Calculated properties

GW (G0W0 from PBE) run on tetragonal ordered Zr0.5Hf0.5O2 in I-4m2, +3% biaxial strain in the (001) plane finished: calculated band gap = 5.5 eV
r2SCAN meta-GGA run on hexagonal Y5Si3 in P63/mcm, -1.5% uniaxial strain along [0001], other dimensions held finished: mean distance to the nearest neighbour = 2.939 Å, shortest distance from Y to its first shell of neighbours = 2.905 Å, longest distance from Y to its first shell of neighbours = 3.765 Å
GFN1-xTB (tight binding) run on InGaP2 in Amm2 finished: volume = 24 Å³/atom
MS2 run on Ga3Al2InN3P3 in P31m, -1.5% biaxial strain in the (11-20) plane finished: energy relative to the unstrained cell = 5.534 meV/atom, mean in-plane stress, positive in tension = -3.671 GPa
DFT (PBEsol) run on LiAsCr4O8 in I-4m2, +0.5% biaxial strain in the (001) plane finished: net magnetic moment = 0.0 μB/atom
DFT (PBE) run on B2 SiRu (remark: doubtful) finished: density of states within about 0.2 eV of the Fermi level = 0.117 states/eV per atom
HSE06 hybrid DFT run on Fe2OSe in Cmmm finished: largest spin moment on one atom = 3.133 μB
DFT-LDA run on tetragonal Ge3STe2 in I4/mmm (remark: without LO-TO splitting) finished: highest zone-center phonon frequency = 169 cm-1
r2SCAN meta-GGA run on Fe3GaC in Pm-3m, spins ferromagnetic finished: density of states within about 0.4 eV of the Fermi level = 0.717 states/eV per atom, spin polarisation near the Fermi level = -30.01 %, largest spin moment on one atom = 1.951 μB
PET-OMat-S (machine-learned potential) run on hexagonal Ta6AlSiC4 in P-6m2 finished: bulk modulus = 232 GPa
DFT (PBE) run on cubic BaCd in Pm-3m (remark: without LO-TO splitting) finished: highest zone-center phonon frequency = 81 cm-1
DFT (PBE) run on hexagonal MgMn6Ga3As3 in P-6m2 finished: net magnetic moment = 1.0 μB/atom
MS2 run on hexagonal VMoN2 in P-6m2 finished: calculated band gap = 0.0 eV
DFT-LDA run on monoclinic ordered Sc0.5In0.25Al0.25N in P2/m, -1% biaxial strain in the (001) plane finished: longest distance from Al to its first shell of neighbours = 2.144 Å, strain normal to the (001) plane = 0.476 %
DFT (PBE) run on HfSiSe in P4/nmm, +2% biaxial strain in the (001) plane (remark: doubtful) finished: energy relative to the unstrained cell = 9.671 meV/atom
PET-OMat-S (machine-learned potential) run on ZnSnPSb in Pmm2 finished: lowest optical phonon at the zone centre (negative if imaginary) = 57.80 cm⁻¹
DFT (PBE) run on tetragonal CrTaN2 in P4/mmm, no spin finished: lattice constant a = 3.033 Å, lattice constant c = 4.238 Å, density = 11.12 g/cm³, mean distance to the nearest neighbour = 2.119 Å
DFT (PBE) run on monoclinic Ta2Nb5C7 in C2/m, C2/m order with 33% unlike pairs finished: calculated band gap = 0.0 eV
DFT (PBE) run on orthorhombic PdSi, +1.5% biaxial strain in the (001) plane finished: volume = 15 Å³/atom; vs experimental value: unstrained PdSi (Pnma): volume = 14.65 Å³/atom (diffraction)
optB86b-vdW run on TaPtTe4 in P2/m finished: density of states within about 0.2 eV of the Fermi level = 0.603 states/eV per atom
CHGNet 0.3.0 (machine-learned potential) run on trigonal Hf5NbC3N3 in P3m1, +1% biaxial strain in the (0001) plane finished: volume = 12 Å³/atom
SevenNet-l3i5 (machine-learned potential) run on Lu2GaAlO6 in R3 finished: bulk modulus = 177 GPa
MACE-MPA-0 (machine-learned potential) run on cubic AlCNi3 in Pm-3m finished: volume = 11 Å³/atom
Tersoff (force field) run on 4H-Si in P63/mmc (remark: without LO-TO splitting) finished: highest zone-center phonon frequency = 536 cm-1; vs experimental value: Si (diamond cubic, Fd-3m): highest zone-centre phonon = 520 cm⁻¹ (single crystal, micro-Raman)
r2SCAN meta-GGA run on rhombohedral ordered In0.5Ga0.5As0.5Sb0.5 in R3m finished: formation energy = -0.3 eV/atom
DFT-LDA run on orthorhombic Ba2ZnBiSb in Ima2 (remark: doubtful: the gap is so narrow that the bands may be inverted) finished: mean electron effective mass = 0.81 m_e
rSCAN run on tetragonal MnAu2 in I4/mmm finished: volume = 17 Å³/atom
PW91 run on TiSi2 in I4/mmm (remark: doubtful: it includes the strain energy of another functional's geometry) finished: energy relative to the Fddd structure = 193.1 meV/atom
HSE03 run on HgCdSTe in P3m1, +1.5% uniaxial strain along [11-20], other dimensions held (remark: doubtful: the gap is so narrow that the bands may be crossed or inverted) finished: calculated band gap = 0.1 eV
DFT (PBEsol) run on tetragonal MnCoNi6 in P4/mmm, -1.6% biaxial strain in the (001) plane (remark: doubtful) finished: density of states at the Fermi level = 1.114 states/eV per atom
PET-OMat-S (machine-learned potential) run on hcp La in P63/mmc, -0.8% biaxial strain in the (0001) plane (remark: without LO-TO splitting) finished: highest zone-center phonon frequency = 42 cm-1
DFT (PBEsol) run on rock-salt FeN (remark: not the ground state; doubtful) finished: net magnetic moment = 1.1 μB/atom